{"formula": "SrMgZn₃Se₅", "sg": "P2₁3", "xc": "HSE06", "calculated band gap [eV]": 2.70}
{"formula": "K₂Zn₂ZrS₅", "sg": "C2/m", "case": "elements: metals", "xc": "r²SCAN", "energy of the cheapest swap of two unlike atoms [eV]": 1.16}
{"formula": "PtSbAs", "sg": "Pnma", "case": "(1 1 2) face", "xc": "r²SCAN", "work function [eV]": 4.84}
{"formula": "ZrTaRu₂", "sg": "Fm3̄m", "xc": "r2SCAN+rVV10", "volume [Å³ per atom]": 16.3}
{"formula": "Sr₁₃LuCu₂₇PdO₂₈", "sg": "P1", "xc": "B3LYP", "formation energy [eV per atom]": -1.63}
{"formula": "ordered Ba₀.₂Sr₀.₈O", "sg": "C2/m", "xc": "r2SCAN+rVV10", "volume [Å³ per atom]": 17.8}
{"formula": "Tl₂Ge₅S₆", "sg": "P2₁/c", "xc": "vdW-DF3-opt2", "exfoliation energy [meV/Å²]": 20.5}
{"formula": "Ti₆TlB₁₁", "sg": "Pmmn", "xc": "r²SCAN", "remark": "the magnetic order is undecided", "net magnetic moment [μB per atom]": 0.01}
{"formula": "Hf₃SnO₈", "sg": "C2/c", "xc": "r²SCAN", "static dielectric constant": 18.6, "experimental value": "Hf3SnO8 (alloy, Pbcn): static permittivity = 13 (dielectric measurement)"}
{"formula": "AuVO₃", "sg": "Imma", "xc": "r²SCAN", "density [g/cm³]": 5.86, "energy above competing phases [meV/atom]": 82, "cohesive energy [eV/atom]": 5.00}
{"formula": "ZnAl(PO₄)F₂", "sg": "Pna2₁", "xc": "HSE06", "net magnetic moment [μB per atom]": 0.00}
{"formula": "LiSc₂I₂Br", "sg": "I4/mmm", "xc": "r2SCAN+rVV10", "net magnetic moment [μB per atom]": 0.00}